| Crystal | Space group | Case | observed | Functional | Remark | Result |
|---|---|---|---|---|---|---|
| HgZn3Se4 | Pmn21 | (010) surface | - | r2SCAN+rVV10 | - | E_vac − E_VBM 5.8 eV |
| MnCoGa | P-3m1 | - | - | DFT-r2SCAN | - | bulk modulus B 128 GPa |
| intermetallic Mo₅Cr₄ (100) surface | I4/mmm, tetragonal | without spin polarization | - | DFT (LDA) | - | E_surf 3.6 J/m^2 |
| La₂MgPtO₆ (lanthanum magnesium platinum oxide) | P2₁/c, monoclinic | - | - | DFT-r2SCAN | - | shear modulus G 71 GPa; E 186 GPa |
| Rb₂CuVS₄ (rubidium copper vanadium sulfide) | Fddd, orthorhombic | - | - | DFT-r2SCAN | - | static permittivity ε_s in the screened Coulomb potential of a point charge 7.2 |
| antiperovskite Ca3PbO | Pm-3m | (110) surface | - | r2SCAN+rVV10 | - | E_surf 1.1 J/m^2 |
| ScIn31O48 | R3 | - | - | r2SCANh | - | theoretical band gap including spin-orbit coupling 2.79 eV; mass density 7.21 g/cm³; E_hull (compound itself excluded from the hull) 23 meV/atom |
| TaV₂C₂ (tantalum vanadium carbide) | R3̄m, rhombohedral | W in dilute solid solution | - | DFT-PBEsol | - | ΔH_sol(W on V site) 0.43 eV; solution energy of W on the V site at saturation 0.46 eV; volume change per W atom substituting for V 1.9 Å3 |
| Zr₃Fe₄Si₄ (zirconium iron silicide) | Immm, orthorhombic | - | - | DFT-r2SCAN | - | ΔE_f -0.6 eV/atom |
| α-zinc pyrovanadate (111̄) surface | - | - | - | DFT-r2SCAN | - | E_vac − E_VBM 7.6 eV |
| Gd2S3-type scandium oxide | - | without spin polarization | Sc2O3 (Ia-3): bulk modulus = 189 GPa (powder, equation of state) | DFT-r2SCAN | - | bulk modulus B 180 GPa |
| Ni₃Ge₂ (nickel germanide) | R3̄m, rhombohedral | - | - | DFT-r2SCAN | - | volume per atom 13 Å^3/atom |
| TaNb₄C₄ (tantalum niobium carbide) | Cm, monoclinic | - | - | DFT-r2SCAN | - | magnetic moment per atom 0.0 μ_B/atom |
| intermetallic Tb₂CuAl (101) surface | P4/mmm, tetragonal | - | - | DFT-r2SCAN | - | E_surf 1.3 J/m^2 |
| Ti6N | P-31m | interstitial He | - | DFT-r2SCAN | - | binding energy of a single interstitial He atom -2.78 eV; ΔV on adding one He atom 5.0 Å3; change in the cell's net magnetic moment due to a single helium interstitial 0.00 μB |
| Cs₃GeSe₃ | C2/c, monoclinic | - | volume = 37.58 Å³/atom (293 K, diffraction) | r2SCAN+rVV10 | - | volume per atom 37 Å^3/atom |
| zinc-blende CdSe | F-43m | (331) surface | - | DFT-r2SCAN | may be polar | E_surf 0.5 J/m^2 |
| nickel selenate (NiSeO₄) | Cmcm, orthorhombic | - | - | DFT-r2SCAN | - | largest atomic magnetic moment 1.66 μB; volume magnetization μ_0M 0.00 T; energy change from FM to the most stable non-FM ordering -21 meV per magnetic atom |
| ZnIn2SnP4 | I-4 | - | - | r2SCAN+rVV10 | - | bulk modulus B 73 GPa |
| Mg2Ge2AsP3 | C2 | - | - | DFT-HSE06 | - | theoretical band gap 2.0 eV |
| intermetallic Zr₂Ga₃ (110) surface | Fdd2, orthorhombic | - | - | r2SCAN+rVV10 | - | E_surf 2.0 J/m^2 |
| Ti3N2 | R-3c | (11-23) surface | - | the study of adsorption in HSE06 (starting from r2SCAN's structures) | - | ΔE_H* (HSE06) -1.23 eV |
| intermetallic BaAuTl₃ | I4mm, tetragonal | - | - | DFT-r2SCAN | - | theoretical band gap 0.0 eV |
| Li2In2SiSe6 | Cc | (201) surface | - | r2SCAN+rVV10 | - | E_surf 0.5 J/m^2 |